t-ZrO<sub>2</sub>, -0.8% uniaxial deformation along [100] by HSE06@PBE => calculated lowest direct bandgap 6.176 eV; vs observed: ZrO2 (tetragonal, P42/nmc): smallest direct gap 5.87 eV (film, nanostructure, 5 nm layers in Al2O3 nanolaminate, Al2O3 absorption subtracted, optical transmission and reflection)
orthorhombic ClF<sub>3</sub> [Cmc2<sub>1</sub>] by DFT-LDA => calculated lowest direct bandgap 2.793 eV
Ga2Al3Sb5 [I-4m2], at 6 GPa by hybrid DFT (HSE06) => calculated lowest direct bandgap 1.423 eV
ordered In<sub>0.5</sub>Ga<sub>0.5</sub>S<sub>0.25</sub>Se<sub>0.75</sub>, freestanding sheet, biaxial strain ε<sub>∥</sub> = +0.75% by HSE06@PBE => calculated lowest direct bandgap 2.530 eV
orthorhombic ordered PbS<sub>0.75</sub>Se<sub>0.25</sub> [Cmmm], (001)-plane biaxial strain: -3% by hybrid DFT (HSE06) => calculated lowest direct bandgap 0.723 eV
orthorhombic tantalum oxide Ta<sub>2</sub>O<sub>5</sub> [Cmmm], +1% uniaxial deformation along [010] by PBE0+D3(BJ) => calculated lowest direct bandgap 4.957 eV; vs observed: unstrained Ta2O5 (Amm2): band gap 4.0 eV (powder, diffuse reflectance)
thortveitite-type Sc<sub>2</sub>Si<sub>2</sub>O<sub>7</sub> by RPBE => calculated lowest direct bandgap 4.537 eV
ordered GeSe<sub>1.5</sub>S<sub>0.5</sub>, freestanding sheet, fixed Sn<sub>2</sub>Se<sub>3</sub>S cell by DFT (PBE) => calculated lowest direct bandgap 0.397 eV
Sn2Ge2SSe3 [Pm], +5.4% shear strain between [010] and [001] by GW (G0W0@PBE) => calculated lowest direct bandgap 1.181 eV
monoclinic Ga<sub>2</sub>AlBAs<sub>4</sub> [Pm], +1.5% uniaxial deformation along [100] by MS2 => calculated lowest direct bandgap 0.976 eV
cubic cesium bromide CsBr [Pm-3m], fixed TlBr cell by GW (G0W0@PBE) => calculated lowest direct bandgap 6.736 eV; vs observed: unstrained CsBr (CsCl type, Pm-3m): band gap 7.3 eV (mostly low-temperature values)
trigonal Ga<sub>3</sub>Al<sub>3</sub>P<sub>2</sub>As<sub>4</sub> [P3m1], under +3.38% shear between [1-100] and [0001] by optB88-vdW => calculated lowest direct bandgap 1.069 eV